Simulation summary

Crystal	Symmetry	Case	Functional	Result	experiment
YZr3N4	Cmmm	-	r2SCAN meta-GGA	lattice constant a 6.593 Å; lattice parameter b 9.302 Å; lattice parameter c 3.282 Å; crystallographic density Dx 6.907 g/cm3; mean NN distance 2.299 Å	-
Ti2TaMo3	P2/m	-	r2SCAN meta-GGA	lattice constant a 2.816 Å; lattice parameter b 4.346 Å; lattice parameter c 7.915 Å; crystallographic density Dx 9.679 g/cm3; mean NN distance 2.695 Å; lattice angle β of the conventional cell 91.56 deg	-
BaSbAsO6	P312	under 4 GPa	HSE06 hybrid DFT	lattice constant a 5.070 Å; lattice parameter c 5.692 Å; crystallographic density Dx 5.635 g/cm3; mean NN distance 1.939 Å; shortest O nearest-neighbour distance 1.833 Å; d_max from O to its first coordination shell 1.972 Å	-
Na3TeF	Pm-3m	-	r2SCAN meta-GGA	lattice constant a 4.668 Å; crystallographic density Dx 3.520 g/cm3; mean NN distance 2.527 Å; shortest Te nearest-neighbour distance 3.300 Å; d_max from Te to its first coordination shell 3.300 Å	a = 4.703 Å (powder, X-ray diffraction)
W3MoC4	Amm2	-	r2SCAN meta-GGA	lattice constant a 2.912 Å; lattice parameter b 5.663 Å; lattice parameter c 10.09 Å; crystallographic density Dx 13.89 g/cm3; mean NN distance 2.195 Å	-
CrRu	Pm-3m	-	DFT (PBEsol)	lattice constant a 2.943 Å; crystallographic density Dx 9.969 g/cm3; mean NN distance 2.549 Å; average distance from Cr to its 8 nearest neighbors 2.549 Å	-
HfAuIn	F-43m	-	r2SCAN meta-GGA	lattice constant a 6.430 Å; crystallographic density Dx 12.25 g/cm3; mean NN distance 2.784 Å	-
YMoN3	Ama2	(010) biaxial strain, ε = +1.5%	r2SCAN meta-GGA	lattice constant a 3.797 Å; lattice parameter b 14.25 Å; lattice parameter c 5.487 Å; crystallographic density Dx 5.076 g/cm3; mean NN distance 1.949 Å; shortest N nearest-neighbour distance 1.780 Å	-
V3Mo5	P4/mmm	under 8 GPa	r2SCAN meta-GGA	lattice constant a 3.052 Å; lattice parameter c 12.20 Å; crystallographic density Dx 9.247 g/cm3; mean NN distance 2.635 Å; shortest Mo nearest-neighbour distance 2.628 Å; d_max from Mo to its first coordination shell 2.660 Å	-
chalcopyrite AgGaS2	-	-	r2SCAN meta-GGA	lattice constant a 5.756 Å; lattice parameter c 10.39 Å; crystallographic density Dx 4.663 g/cm3; mean NN distance 2.354 Å; shortest S nearest-neighbour distance 2.287 Å; d_max from S to its first coordination shell 2.556 Å	a = 5.763, c = 10.313 Å (single crystal, 298 K, X-ray diffraction), density 4.72 g/cm³ (chalcopyrite, X-ray)
GdVO4	P4/nbm	-2% uniaxial strain parallel to [110]	DFT (PBEsol)	lattice constant a 5.443 Å; lattice parameter c 4.765 Å; crystallographic density Dx 6.407 g/cm3; mean NN distance 1.835 Å; shortest Gd nearest-neighbour distance 2.363 Å; d_max from Gd to its first coordination shell 2.393 Å	unstrained GdVO4 (zircon, I41/amd): density 5.48 g/cm³ (single crystal)
GeSb2Se2Te2	R-3m	(10-10) biaxial strain, ε = -1%	r2SCAN meta-GGA	lattice constant a 4.171 Å; lattice parameter c 38.02 Å; crystallographic density Dx 6.403 g/cm3; mean NN distance 2.895 Å; shortest Se nearest-neighbour distance 2.801 Å; d_max from Se to its first coordination shell 3.135 Å	-
Si	C2/m	(001) biaxial strain, ε = +3%	r2SCAN meta-GGA	lattice constant a 14.24 Å; lattice parameter b 3.963 Å; lattice parameter c 6.223 Å; crystallographic density Dx 2.140 g/cm3; mean NN distance 2.352 Å; shortest Si nearest-neighbour distance 2.312 Å	unstrained Si (diamond, Fd-3m): density 2.329 g/cm³ (300 K)
Ta4ZrNbW2Co4	Amm2	(001) biaxial strain, ε = +1.5%	r2SCAN meta-GGA	lattice constant a 5.034 Å; lattice parameter b 8.806 Å; lattice parameter c 8.364 Å; crystallographic density Dx 13.54 g/cm3; mean NN distance 2.564 Å; shortest Nb nearest-neighbour distance 2.632 Å	-
Mg4SnSiO8	F-43m	-	r2SCAN meta-GGA	lattice constant a 8.345 Å; crystallographic density Dx 4.252 g/cm3; mean NN distance 1.867 Å	-
RbLiMgSe2	I-4m2	-	HSE06 hybrid DFT	lattice constant a 4.296 Å; lattice parameter c 14.31 Å; crystallographic density Dx 3.454 g/cm3; mean NN distance 2.808 Å	-
In2O3	Pbcn	+0.75% uniaxial strain parallel to [010]	r2SCAN meta-GGA	lattice constant a 7.950 Å; lattice parameter b 5.557 Å; lattice parameter c 5.601 Å; crystallographic density Dx 7.451 g/cm3; mean NN distance 2.143 Å; shortest O nearest-neighbour distance 2.137 Å	In2O3 (Pbcn): a = 7.929, b = 5.482, c = 5.59 Å (powder, on the paper's own axes); unstrained In2O3 (phase not stated): density 7.179 g/cm³ (cubic)
In3GaSe2S2	R3m	+1% biaxial strain in the (0001) plane	r2SCAN+D3(BJ)	lattice constant a 3.914 Å; lattice parameter c 48.85 Å; crystallographic density Dx 4.890 g/cm3; mean NN distance 2.547 Å; shortest S nearest-neighbour distance 2.532 Å; d_max from S to its first coordination shell 2.535 Å	-
MgZn2O3	I4/mmm	under 3 GPa	r2SCAN meta-GGA	lattice constant a 2.992 Å; lattice parameter c 12.68 Å; crystallographic density Dx 5.940 g/cm3; mean NN distance 2.105 Å; shortest O nearest-neighbour distance 2.093 Å; d_max from O to its first coordination shell 2.128 Å	-
HfSnO4	Cmmm	at 9 GPa	r2SCAN meta-GGA	lattice constant a 6.667 Å; lattice parameter b 6.720 Å; lattice parameter c 3.172 Å; crystallographic density Dx 8.441 g/cm3; mean NN distance 2.040 Å; shortest Sn nearest-neighbour distance 2.030 Å	-
FeGe2	P42/mnm	-	r2SCAN meta-GGA	lattice constant a 5.797 Å; lattice parameter c 2.928 Å; crystallographic density Dx 6.788 g/cm3; mean NN distance 2.300 Å	FeGe2 (tetragonal, I4/mcm): density 7.7 g/cm³
Ag3PS4	Pmn21	-	HSE06 hybrid DFT	lattice constant a 7.753 Å; lattice parameter b 6.881 Å; lattice parameter c 6.594 Å; crystallographic density Dx 4.558 g/cm3; mean NN distance 2.239 Å; average distance from P to its 4 nearest neighbors 2.056 Å	a = 7.638, b = 6.853, c = 6.498 Å (single crystal, 296 K, single-crystal XRD, on the paper's own axes)
VSe2	R3m	under 4 GPa	r2SCAN+D3(BJ)	lattice constant a 3.285 Å; lattice parameter c 17.98 Å; crystallographic density Dx 6.192 g/cm3; mean NN distance 2.463 Å; shortest V nearest-neighbour distance 2.461 Å; d_max from V to its first coordination shell 2.467 Å	-
HgZn2Te3	P3m1	-	HSE06 hybrid DFT	lattice constant a 4.444 Å; lattice parameter c 10.90 Å; crystallographic density Dx 6.361 g/cm3; mean NN distance 2.688 Å	-